First-principles data

We ran r²SCAN on monoclinic CsHSe (No. 11) and found that its mean electron mass is 0.38 m_e. We ran optB88-vdW on Na4CdAs2 (R-3m) (+2.4% biaxial strain in the (0001) plane, other dimensions held) (remark: doubtful: the differences between the cells may be largely numerical noise or rounding) and found that its mean electron mass is 0.14 m_e. We ran rVV10+U+SOC on hexagonal Na3Sr3Sb2Bi (No. 189) and found that its mean electron mass is 0.08 m_e. We ran BEEF-vdW on cuprite (cuprous oxide) (applied [110]–[001] shear of +4.5%) and found that its mean electron mass is 0.91 m_e. Experimentally, unstrained Cu2O (cuprite, Pn-3m) has an electron mass of 0.985 m_e (time-resolved cyclotron resonance). When cubic BeHg3S4 (No. 215) (under biaxial strain of -1.2% in the (001) plane) is calculated with GGA-PBEsol, the mean electron mass is 0.09 m_e. We ran r2SCAN+D3(BJ) on He (Fm-3m) (remark: doubtful: two programs disagree under rVV10) and found that its mean electron mass is 2.13 m_e. When orthorhombic ordered Mg0.25Cd0.25Zn0.25Hg0.25Te (No. 25) (uniaxially strained by +2% along [010], zero transverse strain) is calculated with GGA-PBEsol, the mean electron mass is 0.06 m_e. We ran TASK on rhombohedral ZnHfO3 (No. 167) and found that its mean electron mass is 0.43 m_e. When orthorhombic Ag2InF5 (No. 63) (+1% biaxial strain in (010), no Poisson relaxation) is calculated with GGA-PBEsol, the mean electron mass is 0.49 m_e. We ran vdW-DF2 on HgTa2O6 (P42/mnm) and found that its mean electron mass is 0.99 m_e. When Sn2SSeTe2 (P2) is calculated with HLE17, the mean electron mass is 0.15 m_e. When Zr3Pt4As4 (I-42m) (on the lattice of Zr3Pt4Sb4) is calculated with TASK, the mean electron mass is 0.14 m_e. When tetragonal Rb2BaSiSe4 (No. 121) is calculated with GGA-PBEsol, the mean electron mass is 0.29 m_e. When monoclinic C2N4O4Se3 (No. 15) is calculated with rVV10 (remark: doubtful), the mean electron mass is 1.91 m_e. We ran r2SCAN+D3(BJ) on triclinic AlPTe2Se2 (No. 1) and found that its mean electron mass is 0.53 m_e. When rhombohedral MgSc2SiSe6 (No. 148) is calculated with r²SCAN (remark: doubtful), the mean electron mass is 1.35 m_e. We ran GGA-PBEsol on rhombohedral NaNCO (No. 160) and found that its mean electron mass is 0.65 m_e. We ran GGA-PBEsol on C6H28N6S6Ge2 (P-1) (remark: doubtful) and found that its mean electron mass is 2.43 m_e. When monoclinic AgNCO (No. 11) (at 3 GPa) is calculated with rev-vdW-DF2 (remark: doubtful), the mean electron mass is 1.70 m_e. We ran GGA-PBEsol on hexagonal La2S2HF (No. 187) and found that its mean electron mass is 0.43 m_e. We ran GGA-PBEsol on tetragonal Ga2Se2Te (No. 109) (under biaxial strain of -0.75% in the (001) plane) and found that its mean electron mass is 0.34 m_e. When monoclinic Sr2GeO2Te2 (No. 12) is calculated with r²SCAN, the mean electron mass is 1.39 m_e. When rhombohedral LuScB2O6 (No. 148) is calculated with GGA-PBEsol, the mean electron mass is 1.70 m_e. We ran r²SCAN on orthorhombic Pb2In2O5 (No. 71) and found that its mean electron mass is 1.06 m_e. We ran LDA on tetragonal Mg3Cd2ZnTe6 (No. 115) and found that its mean electron mass is 0.12 m_e. When cubic TiRuAl2 (No. 216) (under biaxial strain of +1.5% in the (111) plane) is calculated with LDA (remark: doubtful: the gap is so narrow that the bands may be inverted), the mean electron mass is 0.37 m_e. When orthorhombic BNH5Br (No. 36) is calculated with HSE06+D3, the mean electron mass is 0.98 m_e. When triclinic C10H11NTe (No. 2) (at 2 GPa) is calculated with rVV10 (remark: doubtful: the cell isn't fully relaxed), the mean electron mass is 1.77 m_e. When monoclinic Y2LaScS6 (No. 12) is calculated with r²SCAN, the mean electron mass is 0.50 m_e. We ran GGA-PBEsol on GaAlN2 (C2/m) (remark: doubtful) and found that its mean electron mass is 0.14 m_e. We ran r2SCAN-L on Mg2CuInS4 (I-42m) and found that its mean electron mass is 0.23 m_e. We ran r2SCAN+rVV10 on monoclinic H8Zn3P2O12 (No. 14) and found that its mean electron mass is 0.43 m_e.